With PET-OMAD-S (machine-learned potential), we obtain for WTeCrMoS12 in P4 a cell volume per atom of 25.6 A^3/atom.
Calculations on MnP-type NiSi with revPBE yield a mean density of states in a window of roughly ±0.2 eV centred on EF of 0.247 states/eV per atom.
With PBEsol, we obtain for B2 ZrRu in No. 221 (under 12 GPa) a cell volume per atom of 16.0 A^3/atom. Experiment gives ZrRu (Pm-3m) at ambient pressure a volume of 17.21 Å³/atom (diffraction).
With PBEsol, we obtain for gallium aluminum arsenide (GaAl₂As₃) in No. 156 ([11̄00] axis strained uniaxially by -1.6%) a length of lattice vector a of 3.971 Å, a c of 9.854 Å, a ρ of 4.254 g/cm3, a nearest-neighbor distance averaged over all atoms of 2.442 Å, a d_min(As–first shell) of 2.442 Å and a maximum distance from As to its first-shell neighbors of 2.462 Å.
With PBEsol, we obtain for intermetallic PdCoNi₂ in No. 187 a mean density of states in a window of roughly ±0.2 eV centred on EF of 1.252 states/eV per atom, an average Fermi velocity of 2.738 10⁵ m/s, a spin polarisation near the Fermi level of -70.98 %, a maximum local spin moment of 1.776 Bohr magnetons, a polarization-averaged intraband plasma energy of 6.124 eV and a Drude ħω_p (ab-plane component) of 6.555 eV.
With LDA, we obtain for VFe3N in P4/mmm (-1.5% biaxial strain in the (110) plane) (remark: doubtful) a strain-induced change in total energy of 8.310 meV/atom and an average in-plane stress (tensile positive) of -9.038 GPa.
Calculations on HgBa2Ca2Pd3O8 in P4/mmm (on the lattice of HgBa2Ca2Cu3O8) with PBEsol (remark: doubtful) yield a mean density of states in a window of roughly ±0.4 eV centred on EF of 0.239 states/eV per atom.
Calculations on zinc aluminum tin oxide (ZnAl₂SnO₆) in No. 164 with PBE+D3(BJ) yield a cell volume per atom of 11.3 A^3/atom.
With PBEsol, we obtain for TiWO5 in Pmc21 a ΔEf of -2.47 eV per atom.
With PET-OMAD-S (machine-learned potential), we obtain for intermetallic Ta₂Mo in No. 69 a lowest Γ-point phonon frequency excluding acoustic modes (imaginary reported as negative) of 84.98 cm^-1.
Calculations on GeSc2TiO6 in R3 (+2% biaxial strain in the (0001) plane) with HSEsol yield a theoretical energy gap of 2.71 eV.
With PBE+D3(BJ), we obtain for BiSb₃S₆ in No. 160 (fixed BiSb₃Se₆ cell) a nearest-neighbor distance averaged over all atoms of 2.760 Å and an average distance from the S site to its first coordination shell of 2.830 Å.
Calculations on wurtzite AlN in P63mc with GW (G0W0@PBE) yield a theoretical energy gap of 5.77 eV. Experiment gives AlN (P63mc) a band gap of 6.0 eV (hexagonal).
With PBE+U, we obtain for Na2CoV3O8 in R3c a ΔEf of -2.21 eV per atom.
Calculations on Cs2MnPtI6 in P-3m1 with PBEsol (remark: doubtful: it includes the strain energy of another functional's geometry) yield a ΔEf of -1.00 eV per atom.
Calculations on intermetallic Ag₃In in No. 8 with LDA yield a theoretical energy gap of 0.00 eV.